Calculated properties

crystal; symmetry; case; functional; remark; maximum zone-center phonon frequency (no LO-TO splitting) [cm-1]; measured
C7H8O2Te; P-1; pressurized to 2 GPa; rVV10; without LO-TO splitting; 3157; -
C4PV4W; R-3m; -; PET-MAD-S 1.6 (machine-learned potential); without LO-TO splitting; 707; -
NaCl-type CsF; -; -; PBEsol; without LO-TO splitting; 114; CsF (Fm-3m): highest zone-centre phonon 127 cm⁻¹ (film, far-infrared transmission)
CoSi2WZr; I-4m2; -; MACE-MPA-0 (machine-learned potential); without LO-TO splitting; 505; -
AlInO3; R3c; -3% biaxial strain in (10-10), no Poisson relaxation; r2SCAN; without LO-TO splitting; 765; -
PdCu15; P-6m2; -; SevenNet-0 (machine-learned potential); without LO-TO splitting; 246; -
GaIn7N5Sb3; R3m; -; PBEsol; without LO-TO splitting; 654; -
AuCu3Pd6; C2; -; EAM (force field); without LO-TO splitting; 218; -
Cr4NiTa5; P4/mmm; -; PBEsol; without LO-TO splitting; 294; -
B3Ga4P7; Imm2; -; PET-MAD-S 1.6 (machine-learned potential); without LO-TO splitting; 678; -
Zr4Ni5Au3Sn4; P-43m; -; PET-OMat-S (machine-learned potential); without LO-TO splitting; 196; -
rutile-type PdF2; P42/mnm; -; SevenNet-0 (machine-learned potential); without LO-TO splitting; 310; -
W4Pd5Pt3; C2; -; EAM (force field); without LO-TO splitting; 188; -
IrMoNi3Rh3; P-4m2; -; MACE-MPA-0 (machine-learned potential); without LO-TO splitting; 199; -
SrAg3; P63/mmc; -; PBEsol; without LO-TO splitting; 159; -
KInBiH; P3m1; -; rev-vdW-DF2; without LO-TO splitting; 1310; -
Al4As3Ga2P3; P3m1; -; GAM; without LO-TO splitting; 451; -
GeTaY; P4/nmm; -; PBEsol; without LO-TO splitting; 211; -
indium beta-alumina (Al11InO17); -; under biaxial strain of -1% in the (10-10) plane; r2SCAN; without LO-TO splitting; 1089; -
CuIn5Yb; P4/mmm; -; MACE-MPA-0 (machine-learned potential); without LO-TO splitting; 132; -
CaCu3Si2; P6/mmm; -; PBEsol; without LO-TO splitting; 356; -
Ge2Pt2Y; P4/nmm; pressurized to 12 GPa; r2SCAN; without LO-TO splitting; 299; -
Nb7Pt; I4/mmm; -; MACE-MPA-0 (machine-learned potential); without LO-TO splitting; 217; -
MgCdZnPbS4; I-4; -; PET-OMAD-S (machine-learned potential); without LO-TO splitting; 325; -
YSb2O4Cl; P4/mmm; -; MACE-MPA-0 (machine-learned potential); without LO-TO splitting; 533; -
PdS; P63/mmc; under biaxial strain of +1% in the (0001) plane; PBEsol; without LO-TO splitting; 219; unstrained PdS (tetragonal PdS, P42/m): highest zone-centre phonon 400.1 cm⁻¹ (ceramic, 10 K, Raman scattering)
Mg2S3Sc2Te2; P-3m1; -; BEEF-vdW; without LO-TO splitting; 454; -
Ti2W2Cu3; P3m1; -; EAM (force field); without LO-TO splitting; 375; -
Cd2MoZn4; I4/mmm; -; MACE-MPA-0 (machine-learned potential); without LO-TO splitting; 236; -
CS14; R-3m; at 3 GPa; r²SCAN+D3(BJ); without LO-TO splitting; 1552; -
Ag3TlHfS4; P-43m; -; BLYP; without LO-TO splitting; 365; -
RbCrS2O8; P-3; -; PBEsol; without LO-TO splitting; 1216; -